Calculated properties

| Crystal | Space group | Case | Functional | Remark | Result | expt. |
|---|---|---|---|---|---|---|
| L12 TiPd3 | Pm-3m | -0.75% biaxial strain in the (111) plane | OFR2 | - | volume 14 Å³/atom | unstrained TiPd3 (Pm-3m): volume 13.94 Å³/atom (diffraction) |
| B5N2As3 | R3m | - | SevenNet-0 (machine-learned potential) | doubtful: it relaxed to a cell whose proportions differ from the given one's by over 8% | formation energy 0.1 eV/atom | - |
| MoRh2 | P63/mmc | - | DFT (PBEsol) | - | volume 14 Å³/atom | - |
| MgHfFe4 | F-43m | - | DFT (PBEsol) | - | calculated band gap 0.0 eV | - |
| TaNb2Ga | P4/mmm | - | DFT-LDA | - | density of states within about 0.2 eV of the Fermi level 0.557 states/eV per atom; mean Fermi velocity 3.612 10⁵ m/s | - |
| CaIn4Zn2 | I4/mmm | - | HSE06 hybrid DFT | - | volume 24 Å³/atom | - |
| LuSc3In4 | I4/mmm | - | DFT (PBEsol) | - | volume 22 Å³/atom | - |
| HfTeF2 | R3m | - | PBEsol+D3(BJ)+SOC | without LO-TO splitting | highest zone-center phonon frequency 507 cm-1 | - |